DFT results

formula & space group & case & experiment & functional & average volume per atom [Å³/atom] \\
\hline
InBSb2 & P-4m2 & -1% uniaxial strain along [100] & - & DFT (PBEsol) & 25.2 \\
ScPdNi$_{4}$ & F-43m & -1.5% uniaxial strain along [110] & - & SevenNet-0 (machine-learned potential) & 12.9 \\
HfMoV$_{4}$ & F-43m & - & - & DFT (r2SCAN) & 15.1 \\
hexagonal perovskite Ba$_{5}$Ta$_{4}$O$_{15}$ & - & -0.8% uniaxial strain along [1-100] & unstrained Ba5Ta4O15 (P-3m1): volume 14.29 Å³/atom (298 K, diffraction) & DFT (PBEsol) & 14.0 \\
hexagonal diamond tin & - & - & Sn (I41/amd): volume 27.05 Å³/atom (diffraction) & vdW-DF2 & 40.4 \\
orthorhombic Mo$_2$TiWTe$_8$ & Pmm2 & - & - & rVV10 & 26.9 \\
Pb$_{4}$PBiO & I4mm & - & - & hybrid DFT (HSE06) & 27.6 \\
TaNb$_{2}$AsP$_{2}$ & Imm2 & - & - & SG4 & 16.0 \\